First-principles data

- intermetallic Ta₅Cu₃ [P4/mmm, No. 123]: DFT (LDA) density of states within about 0.2 eV of the Fermi energy 0.739 states/eV per atom
- Nb₆Co₇ mu phase, -1% axial strain in the [0001] direction: DFT-PBEsol density of states within about 0.4 eV of the Fermi energy 1.237 states/eV per atom, near-EF spin polarization -3.30 %, max. atomic spin moment ms 0.754 μ_B, strain energy 1.402 meV/atom, uniaxial stress σ (positive in tension) -3.320 GPa
- niobium oxide arsenate (NbAsO₅) [P4/nmm, No. 129]: DFT-PBEsol theoretical lowest direct band-gap energy E_dir 3.349 eV
- Be3CdS4 [P-43m]: PET-OMat-S (machine-learned potential) bulk modulus 80 GPa
- PbNiC₂O₆ [R-3m, No. 166]: DFT (r2SCAN) hole effective mass (harmonic mean over directions) 3.209 m_e, max. atomic spin moment ms 1.731 μ_B
- Na4SrTe2F2 [P4/mmm]: r2SCAN+D3(BJ) length of lattice vector a 4.557 angstrom, c-axis length 13.21 angstrom, ρ_calc 2.863 g cm⁻³, mean nearest-neighbor separation 2.611 angstrom, shortest Sr nearest-neighbour distance 3.222 angstrom, maximum first-shell Sr–neighbour separation r_max 3.222 angstrom
- UCu₂P₂ (uranium copper phosphide) [P-3m1, No. 164], +1.5% (10-10) biaxial strain: PBEsol+SOC density of states within about 0.2 eV of the Fermi energy 0.967 states/eV per atom, max. atomic spin moment ms 1.692 μ_B, largest magnitude of the atomic orbital moment μL 1.901 μ_B; vs measured: unstrained UCu2P2 (P-3m1): ordered moment = 2 μB (for U)
- ZrPt2SSe5 [P3m1]: DFT (r2SCAN) (remark: doubtful: it includes the strain energy of another functional's geometry) enthalpy of formation -0.81 eV per atom
- silicon tetrabromide (SiBr₄) [I-43m, No. 217], at 2 GPa: HSE06+D3 length of lattice vector a 6.916 angstrom, ρ_calc 3.491 g cm⁻³, mean nearest-neighbor separation 2.177 angstrom, shortest Si nearest-neighbour distance 2.177 angstrom, maximum first-shell Si–neighbour separation r_max 2.177 angstrom, ΔV/V0 -23.85 %; vs measured: SiBr4 (phase not stated) at ambient pressure: density = 3.292 g/cm³ (194 K, solid)
- PtMoSe₃Te [Pm, No. 6]: hybrid DFT (HSE06) theoretical bandgap energy 0.00 eV
- NaCaIrH6 [P4/nmm], -0.8% biaxial strain in the (001) plane: DD-RSH-CAM theoretical bandgap energy 5.90 eV
- MnPd8 [I4/mmm], -0.5% biaxial strain in the (110) plane: HSE12 density of states within about 0.2 eV of the Fermi energy 0.372 states/eV per atom, near-EF spin polarization -57.36 %, max. atomic spin moment ms 4.473 μ_B
- intermetallic Hf₅In₁₁ [P4mm, No. 99]: DFT (r2SCAN) mean atomic volume 21.8 A^3/atom
- YInOSe₂ [P4/nmm, No. 129]: OFR2 enthalpy of formation -1.90 eV per atom
- antimony selenide (Sb₂Se₃) [P-3m1, No. 164]: rev-vdW-DF2 mean atomic volume 27.8 A^3/atom; vs measured: Sb2Se3 (Pnma): volume = 27.09 Å³/atom (diffraction)
- HfWSe₄ (hafnium tungsten selenide) [P2/m, No. 10], +0.75% (001) biaxial strain: r2SCAN+rVV10 density of states within about 0.2 eV of the Fermi energy 0.533 states/eV per atom, strain energy 1.211 meV/atom, average in-plane stress (tensile positive) 1.093 GPa